GGA-PBEsol run on potassium telluride [Fm-3m] finished: volume per atom = 44 Å^3/atom [experiment: volume = 46.50 Å³/atom (diffraction)]
GGA-PBEsol run on fcc Ir [Fm-3m], +3% biaxial strain in the (001) plane finished: in-plane ρλ product = 3.601 10⁻¹⁶ Ω m², ρ_0λ along c = 4.094 10⁻¹⁶ Ω m², strain energy = 50.94 meV per atom, avg. in-plane stress (+ = tension) = 18.07 GPa
GGA-PBEsol run on Cu1 Li2 Sn1 [F-43m] finished: single-crystal elastic constant C44 = 59.59 GPa, Poisson's ratio (Voigt–Reuss–Hill average) = 0.240, polycrystalline P-wave velocity = 4.469 km/s, transverse elastic wave velocity in the polycrystal = 2.612 km/s, Debye temperature from elastic constants = 349.9 K
GGA-PBEsol run on zinc-blende cadmium telluride, at 2 GPa finished: volume per atom = 33 Å^3/atom [experiment: CdTe (F-43m) at ambient pressure: volume = 34.01 Å³/atom (diffraction)]
PET-OMAD-S (machine-learned potential) run on As1 F1 Sr1 Zn1 [P4/nmm] finished: bulk modulus B_0 = 57 GPa
LDA run on Al1 Ga1 P2 [P-4m2] finished: mixing energy relative to AlP and GaP in the F-43m structure = 2.814 meV per atom
GGA-PBEsol run on rock-salt strontium sulfide [Fm-3m], at 4 GPa finished: Poisson's ratio (Voigt–Reuss–Hill average) = 0.265, polycrystalline P-wave velocity = 5.543 km/s, transverse elastic wave velocity in the polycrystal = 3.135 km/s, Debye temperature from elastic constants = 355.0 K
GGA-PBE run on fluorite-type AuIn2, +1% uniaxial strain along [110] finished: mean density of states in a window of roughly ±0.2 eV centred on E_F = 0.348 states/eV per atom, mean magnitude of the group velocity on the Fermi surface = 11.39 10⁵ m/s, strain energy = 0.308 meV per atom, uniaxial stress σ (positive in tension) = 0.438 GPa
GGA-PBE run on Ge2 Ru1 W1 [Fm-3m] finished: mean density of states in a window of roughly ±0.2 eV centred on E_F = 1.111 states/eV per atom, mean magnitude of the group velocity on the Fermi surface = 3.560 10⁵ m/s, orientationally averaged unscreened plasma frequency = 6.153 eV, directionally averaged resistivity–mean free path product = 6.281 10⁻¹⁶ Ω m²
HSE run on 2H-germanium carbide finished: computed band-gap energy = 3.3 eV
GGA-PBEsol run on SrCdGe [P-6m2] finished: Debye temperature from elastic constants = 240.8 K
GGA-PBEsol run on Cd1 Hg1 S2 [P-4m2] finished: Voigt–Reuss–Hill shear modulus = 16.56 GPa, E_VRH = 45.58 GPa, highest Γ-point phonon frequency of the simulation cell = 282.6 cm^-1, mixing energy relative to HgS and CdS in the F-43m structure = 3.683 meV per atom, Poisson's ratio (Voigt–Reuss–Hill average) = 0.376, polycrystalline P-wave velocity = 3.659 km/s
GGA-PBE run on Na4ICl3 [Pm-3m] finished: formation energy = -1.7 eV atom⁻¹
GGA-PBEsol run on Al3 Cu1 Pt1 [P3m1] finished: phonon-limited basal-plane resistivity at 300 K = 7.992 micro-ohm cm, ρ_c (phonon-limited, 300 K) = 10.33 micro-ohm cm, λ_ep = 0.216, electron mean free path (EMFP) at 300 K = 19.88 nm
GFN1-xTB (tight binding) run on wurtzite gallium phosphide finished: volume per atom = 23 Å^3/atom [experiment: GaP (F-43m): volume = 20.24 Å³/atom (diffraction)]
MACE-MPA-0 (machine-learned potential) run on As2 Ga3 P1 [I-4m2] finished: formation energy = -0.4 eV atom⁻¹
r²SCAN run on RuCuAl [I4mm] finished: in-plane ρλ product = 6.389 10⁻¹⁶ Ω m², ρ_0λ along c = 12.70 10⁻¹⁶ Ω m²
GGA-PBEsol run on Au1 Ga1 Li2 [F-43m] finished: volume per atom = 14 Å^3/atom [experiment: volume = 14.81 Å³/atom (diffraction)]
PBE0@PBE run on Ga1 In1 P2 [P-4m2] finished: computed band-gap energy = 2.5 eV [experiment: Ga1 In1 P2 (phase not stated): band gap = 1.86 eV (lattice-matched to GaAs; varies with ordering)]
HSE run on Al1 In1 Sb2 [P-4m2], -2.25% biaxial strain in the (001) plane finished: computed smallest direct gap = 1.375 eV
GGA-PBEsol run on Nb3Sb [Pm-3n] finished: density = 9.272 g/cc, average nearest-neighbor distance ⟨d_NN⟩ = 2.695 Å, unit-cell parameter a = 5.235 Å, average distance from Sb to its 12 nearest neighbors = 2.926 Å [experiment: density = 9.126 g/cm³ (β-W), a = 5.263 Å (β-W)]
GFN1-xTB (tight binding) run on hexagonal indium nitride, +0.5% uniaxial strain along [0001] finished: volume per atom = 17 Å^3/atom [experiment: unstrained InN (P63mc): volume = 15.39 Å³/atom (diffraction)]
LDA run on C15 Laves phase TaV2, +3% biaxial strain in the (001) plane finished: mean density of states in a window of roughly ±0.2 eV centred on E_F = 1.145 states/eV per atom, strain energy = 16.64 meV per atom, avg. in-plane stress (+ = tension) = 6.747 GPa
WC run on Ge4 Mo1 Nb1 [P4/mmm] finished: formation energy = -0.3 eV atom⁻¹